Computed values

- NbSn2Ta3Zr2 (space group Pm): PET-MAD-S 1.6 (machine-learned potential) volume 19.7 Å³ per atom
- Mg4Zn4Te7Se (space group Pm): DFT-PBE volume 31.2 Å³ per atom
- cubic perovskite BaNbO3 (space group Pm-3m): DFT-r2SCAN volume 13.8 Å³ per atom; vs lab value: volume 13.18 Å³/atom (diffraction)
- barium diselenide (space group C2/c): PBE+D3 volume 33.1 Å³ per atom; vs lab value: volume 33.10 Å³/atom (diffraction)
- indium monoselenide (space group P-1): PET-MAD-S 1.6+D3(BJ) (machine-learned potential) volume 26.9 Å³ per atom
- FeCo2NiPd4 (space group Pm): MACE-MPA-0 (machine-learned potential) volume 13.6 Å³ per atom
- NbPSe (space group Immm): DFT-PBEsol volume 17.0 Å³ per atom; vs lab value: volume 17.15 Å³/atom (diffraction)
- ordered MgTe0.75S0.25 (space group Pm-3m): PET-OMAD-S (machine-learned potential) volume 23.8 Å³ per atom
- Pb (space group Fm-3m): EAM (force field) volume 30.3 Å³ per atom; vs lab value: volume 30.32 Å³/atom (diffraction)
- F2MgN2Sc2 (space group F-43m): SevenNet-0 (machine-learned potential) volume 13.7 Å³ per atom
- Pd4TeS7 (space group R3): DFT-PBE volume 18.7 Å³ per atom
- CuIn4Pd (space group I422): DFT-PBEsol volume 19.6 Å³ per atom